Simulation summary

At the HSE level, Fe2Si8As3P5 [P1, triclinic] shows a density of 4.008 g/cm³, a mean distance to the nearest neighbour of 2.263 Å, a lattice constant a of 6.124 Å, a lattice constant b of 6.292 Å, a lattice constant c of 8.606 Å and a mean distance from P to its 4 nearest neighbours of 2.299 Å.

At the GGA-PBEsol level, VMoRu6 [Amm2, orthorhombic] shows a density of 11.56 g/cm³, a mean distance to the nearest neighbour of 2.639 Å, a mean distance from V to its 12 nearest neighbours of 2.667 Å and a mean distance from Mo to its 12 nearest neighbours of 2.678 Å.

According to GGA-PBEsol, RbMn4CrS8 [Cm, monoclinic] has a density of 4.432 g/cm³, a mean distance to the nearest neighbour of 2.354 Å, a lattice constant a of 17.24 Å, a lattice constant b of 3.319 Å, a lattice constant c of 8.303 Å and a β of the conventional cell of 104.6 °.

At the HSE level, HgZnSTe [Cm] shows a density of 6.494 g/cm³, a mean distance to the nearest neighbour of 2.525 Å, a lattice constant a of 15.57 Å, a lattice constant b of 4.265 Å, a lattice constant c of 7.361 Å and a β of the conventional cell of 117.0 °.

According to GGA-PBEsol, Li2FeCoO4 [Imm2, orthorhombic] has a density of 4.905 g/cm³, a mean distance to the nearest neighbour of 1.959 Å, a lattice constant a of 2.776 Å, a lattice constant b of 19.10 Å, a lattice constant c of 4.920 Å and a mean distance from Co to its 6 nearest neighbours of 1.909 Å.

At the r²SCAN level, Cr12PdRh3 [Fm-3, cubic] shows a density of 8.873 g/cm³, a mean distance to the nearest neighbour of 2.282 Å, a lattice constant a of 9.197 Å, a mean distance from Rh to its 12 nearest neighbours of 2.559 Å and a mean distance from Pd to its 12 nearest neighbours of 2.607 Å.

According to r²SCAN, CdHg2Mg2S4Se [Imm2] has a density of 6.283 g/cm³, a mean distance to the nearest neighbour of 2.665 Å, a lattice constant a of 3.857 Å, a lattice constant b of 5.416 Å, a lattice constant c of 19.47 Å and a mean distance from Cd to its 6 nearest neighbours of 2.756 Å.

According to GGA-PBEsol, La4CoBiSb [Amm2] has a density of 7.779 g/cm³, a mean distance to the nearest neighbour of 2.868 Å, a lattice constant a of 4.796 Å, a lattice constant b of 5.116 Å, a lattice constant c of 16.45 Å and a mean distance from Bi to its 16 nearest neighbours of 3.824 Å.

According to r²SCAN, Mg2Y3ScPd6 [I4mm, tetragonal] has a density of 7.260 g/cm³, a mean distance to the nearest neighbour of 2.873 Å, a lattice constant a of 4.798 Å, a lattice constant c of 19.85 Å, a mean distance from Sc to its 14 nearest neighbours of 3.108 Å and a mean distance from Y to its 14 nearest neighbours of 3.154 Å.

According to r²SCAN, Ta3VMn4Co8 [Pm-3m, cubic] has a density of 10.39 g/cm³, a mean distance to the nearest neighbour of 2.531 Å, a lattice constant a of 5.901 Å, a mean distance from Ta to its 8 nearest neighbours of 2.571 Å and a mean distance from V to its 8 nearest neighbours of 2.507 Å.

At the r²SCAN level, Zr2Ti4TaMoGe4 [I4mm, tetragonal] shows a density of 7.727 g/cm³, a mean distance to the nearest neighbour of 2.668 Å, a lattice constant a of 5.237 Å, a lattice constant c of 14.75 Å, a mean distance from Ta to its 5 nearest neighbours of 2.734 Å and a mean distance from Mo to its 5 nearest neighbours of 2.732 Å.

According to GGA-PBEsol, Mn5Fe3Co4Sn2Si2 [I-42m, tetragonal] has a density of 8.611 g/cm³, a mean distance to the nearest neighbour of 2.432 Å, a lattice constant a of 5.648 Å, a lattice constant c of 11.74 Å, a mean distance from Mn to its 8 nearest neighbours of 2.498 Å and a mean distance from Fe to its 8 nearest neighbours of 2.453 Å.

According to r²SCAN, Sr3CaHf4Sb8 [R-3m] has a density of 6.984 g/cm³, a mean distance to the nearest neighbour of 3.018 Å, a lattice constant a of 8.535 Å, a lattice constant c of 22.51 Å, a mean distance from Ca to its 6 nearest neighbours of 3.243 Å and a mean distance from Sr to its 6 nearest neighbours of 3.275 Å.

At the r²SCAN level, TaNb2Mo7W [Cm] shows a density of 11.38 g/cm³, a mean distance to the nearest neighbour of 2.737 Å, a lattice constant a of 16.27 Å, a lattice constant b of 3.186 Å, a lattice constant c of 7.137 Å and a β of the conventional cell of 105.3 °.

At the r²SCAN level, SrCaPtLi [Cm, monoclinic] shows a density of 4.529 g/cm³, a mean distance to the nearest neighbour of 2.807 Å, a lattice constant a of 7.505 Å, a lattice constant b of 12.95 Å, a lattice constant c of 7.860 Å and a β of the conventional cell of 108.2 °.

At the GGA-PBEsol level, Li6BiSb [C2/m] shows a density of 3.888 g/cm³, a mean distance to the nearest neighbour of 2.703 Å, a lattice constant a of 18.55 Å, a lattice constant b of 4.692 Å, a lattice constant c of 8.127 Å and a β of the conventional cell of 116.0 °.

At the r²SCAN level, Ca4Ag2AuBi [R-3m, rhombohedral] shows a density of 6.232 g/cm³, a mean distance to the nearest neighbour of 3.136 Å, a lattice constant a of 5.193 Å, a lattice constant c of 26.76 Å, a mean distance from Ag to its 8 nearest neighbours of 3.229 Å and a mean distance from Au to its 8 nearest neighbours of 3.176 Å.

At the r²SCAN level, La5TlSe2S2 [Cm, monoclinic] shows a density of 6.481 g/cm³, a mean distance to the nearest neighbour of 3.005 Å, a lattice constant a of 13.70 Å, a lattice constant b of 6.116 Å, a lattice constant c of 9.688 Å and a β of the conventional cell of 134.9 °.

According to r²SCAN, MgBeGe2P3Sb [P1, triclinic] has a density of 3.785 g/cm³, a mean distance to the nearest neighbour of 2.316 Å, a lattice constant a of 5.559 Å, a lattice constant b of 5.624 Å, a lattice constant c of 6.707 Å and a mean distance from Be to its 4 nearest neighbours of 2.289 Å.

According to r²SCAN, SnGeCSi5 [P222, orthorhombic] has a density of 3.760 g/cm³, a mean distance to the nearest neighbour of 2.175 Å, a lattice constant a of 5.268 Å, a lattice constant b of 5.355 Å, a lattice constant c of 5.382 Å and a mean distance from Ge to its 4 nearest neighbours of 2.400 Å.

In experiments on OsSi (P213), the density is 13.704 g/cm³ (X-ray) and a = 4.728 Å (powder). According to HSE, FeSi-type OsSi [P213, cubic] has a density of 13.56 g/cm³, a mean distance to the nearest neighbour of 2.365 Å, a lattice constant a of 4.747 Å and a mean distance from Si to its 4 nearest neighbours of 2.398 Å.

According to r²SCAN, CdZnSnPbAs4 [I-4, tetragonal] has a density of 6.052 g/cm³, a mean distance to the nearest neighbour of 2.551 Å, a lattice constant a of 6.025 Å, a lattice constant c of 12.15 Å, a mean distance from Sn to its 4 nearest neighbours of 2.637 Å and a mean distance from Pb to its 4 nearest neighbours of 2.712 Å.

According to GGA-PBEsol, Ti3Ag3S8 [R-3m, rhombohedral] has a density of 4.453 g/cm³, a mean distance to the nearest neighbour of 2.421 Å, a lattice constant a of 7.077 Å, a lattice constant c of 18.66 Å and a mean distance from Ag to its 4 nearest neighbours of 2.479 Å.

At the r²SCAN level, TaTe2Se2 [Pma2, orthorhombic] shows a density of 7.417 g/cm³, a mean distance to the nearest neighbour of 2.725 Å, a lattice constant a of 6.668 Å, a lattice constant b of 6.309 Å, a lattice constant c of 6.323 Å and a mean distance from Te to its 5 nearest neighbours of 2.980 Å.